First-principles data

Crystal	Space group	System	measured	Method	Remark	Result
CuPtCo2O4	P2/c	2 + 2 superlattice	-	PBEsol+DMFT	-	largest screened d-shell local moment in the paramagnetic phase 0.006 Bohr magnetons; largest instantaneous d-electron local moment 1.045 Bohr magnetons; quasiparticle mass enhancement 1.030
Cu6PdLi	P4/mmm, tetragonal	superlattice with 1/1 periodicity	-	v2-sregTM	-	density of electronic states g(E) within roughly 0.4 eV on either side of the Fermi level 0.277 states/eV per atom
Co2TiP2	P-3m1, trigonal	-	-	PBEsol	-	V/N 12.6 A^3/atom
Co2HfSiGe	I4mm	3 + 3 superlattice	-	PBEsol+DMFT	-	largest screened d-shell local moment in the paramagnetic phase 0.160 Bohr magnetons; largest instantaneous d-electron local moment 1.381 Bohr magnetons; quasiparticle mass enhancement 1.276
Cu3CoCd2Mg2	P4/mmm, tetragonal	superlattice with 2/2 periodicity	-	r²SCAN-L	doubtful: differences from other cells or methods may come from unequal k-meshes, smearings or other settings	magnetization M 0.16 Bohr magnetons per atom
IrRhCo8	P2/m	1 + 1 superlattice	-	LDA	-	calculated energy gap 0.00 eV
AuSn	P6/mmm, hexagonal	superlattice with 2/2 periodicity	AuSn (P63/mmc): volume 22.35 Å³/atom (diffraction)	PBEsol	-	V/N 22.3 A^3/atom
AlInNAs	P3m1, trigonal	-	-	r2SCAN	-	ρ 5.095 g/cm3; average nearest-neighbour interatomic distance 2.099 Å; a 3.769 Å; c-axis lattice parameter 6.112 Å; average Al nearest-neighbor distance 1.869 Å
InAuHf	F-43m, cubic	-	-	LDA	-	V/N 21.1 A^3/atom
CuNiLaNaAs2	P-6m2, hexagonal	superlattice with 2/2 periodicity	-	r2SCAN	-	ρ 5.913 g/cm3; average nearest-neighbour interatomic distance 2.602 Å; a 4.096 Å; c-axis lattice parameter 16.78 Å; average nearest-neighbor distance around Na (CN = 12) 3.150 Å; average nearest-neighbor distance around La (CN = 12) 3.174 Å
Cr2WReTa4	Pmm2, orthorhombic	-	-	HSE06	-	V/N 15.5 A^3/atom
wurtzite MgS	P6_3mc, hexagonal	-	MgS (Fm-3m): volume 17.61 Å³/atom (diffraction)	HISS	-	V/N 22.5 A^3/atom
GaWNb	I4mm, tetragonal	-	-	PBEsol+DMFT	-	largest screened d-shell local moment in the paramagnetic phase 0.076 Bohr magnetons; largest instantaneous d-electron local moment 1.704 Bohr magnetons; quasiparticle mass enhancement 1.045
ZnEuGe	P6_3/mmc, hexagonal	-	-	MACE-MPA-0 (machine-learned potential)	-	E_f -0.58 eV per atom
Ti4Ag	I4/mmm	-	-	MVS	-	calculated energy gap 0.00 eV
MnTi2	I4/mmm, tetragonal	-	-	TPSS	-	density of electronic states g(E) within roughly 0.4 eV on either side of the Fermi level 1.317 states/eV per atom
PbCaLi4P2H2	Amm2, orthorhombic	superlattice with 1/1 periodicity	-	r2SCAN	-	V/N 15.7 A^3/atom
CsRb3Pt2Bi4	Amm2	-	-	r2SCAN	-	calculated energy gap 0.54 eV
HgAs2	P6_3/mmc, hexagonal	-	-	PBEsol	-	E_f 0.06 eV per atom
ZnCdC2N4	R-3m	1 + 1 superlattice	-	rVV10	-	C44 9.89 GPa; Hill-averaged Poisson ratio 0.399; longitudinal sound velocity vl (polycrystalline) 5.432 km/s; S-wave velocity of the polycrystalline material 2.227 km/s; elastic Debye temperature θD 325.1 K
Cu2RbKC4	P4/mmm, tetragonal	superlattice with 1/1 periodicity	-	LDA	doubtful	effective mass of electrons 0.53 m_e
YSiGe	P6/mmm, hexagonal	superlattice with 1/1 periodicity	-	HSE12s	-	V/N 20.4 A^3/atom
Sc3AsS2	Immm, orthorhombic	-	-	PET-OMat-S (machine-learned potential)	-	V/N 18.8 A^3/atom
GaInZn2Ag2	Pm, monoclinic	-	-	r²SCAN+SOC	doubtful: it includes the strain energy of another functional's geometry	E_f 0.06 eV per atom